Computed values

tetragonal Nb5Si3 (space group I4/mcm) by r2SCAN+D3 -> cell volume per atom 15.9 Å³ per atom; vs experimental value: volume = 15.91 Å³/atom (diffraction)
orthorhombic TaCaO2N (space group Pmc21) by vdW-DF-cx -> cell volume per atom 12.2 Å³ per atom
tetragonal YNaTe4O10 (space group P42/nbc) by MS2 -> cell volume per atom 16.9 Å³ per atom; vs experimental value: volume = 16.82 Å³/atom (298 K, diffraction)
AuBe5-type Ni5Zr by rev-vdW-DF2 -> cell volume per atom 12.3 Å³ per atom
cubic Pt2Tm (space group Fd-3m) by revTPSS -> cell volume per atom 17.9 Å³ per atom; vs experimental value: volume = 17.97 Å³/atom (diffraction)
cubic V4AlS8 (space group F-43m) by PBE+U -> cell volume per atom 18.9 Å³ per atom
trirutile Ta2ZnO6 by r2SCAN0 -> cell volume per atom 11.3 Å³ per atom; vs experimental value: Ta2ZnO6 (Pbcn): volume = 11.32 Å³/atom (diffraction)
B2 AgMg by GGA-PBE -> cell volume per atom 18.6 Å³ per atom; vs experimental value: volume = 18.16 Å³/atom (diffraction)
CdI2-type TiTe2 by r²SCAN -> cell volume per atom 28.8 Å³ per atom; vs experimental value: volume = 26.76 Å³/atom (diffraction)
Mn2ZnAs2 (space group P-3m1) by PBE+U -> cell volume per atom 20.4 Å³ per atom; vs experimental value: volume = 19.13 Å³/atom (diffraction)
D03 Mn3Si by revPBE+D3 -> cell volume per atom 10.7 Å³ per atom; vs experimental value: volume = 11.67 Å³/atom (diffraction)
omeiite (OsAs2) (space group Pnnm) by r2SCAN+D4 -> cell volume per atom 16.9 Å³ per atom; vs experimental value: volume = 16.66 Å³/atom (298 K, diffraction)
chalcopyrite AgInSe2 (space group I-42d) by optB88-vdW -> cell volume per atom 28.7 Å³ per atom; vs experimental value: volume = 27.27 Å³/atom (diffraction)
tetragonal Fe2As (space group P4/nmm) by vdW-DF3-opt2 -> cell volume per atom 12.5 Å³ per atom; vs experimental value: volume = 13.10 Å³/atom (diffraction)
orthorhombic CdYCsSe3 (space group Cmcm) by optB86b-vdW -> cell volume per atom 31.0 Å³ per atom; vs experimental value: volume = 30.91 Å³/atom (153 K, diffraction)
orthorhombic Cs2Sb (space group Pnma) by optB86b-vdW -> cell volume per atom 46.6 Å³ per atom; vs experimental value: volume = 46.27 Å³/atom (diffraction)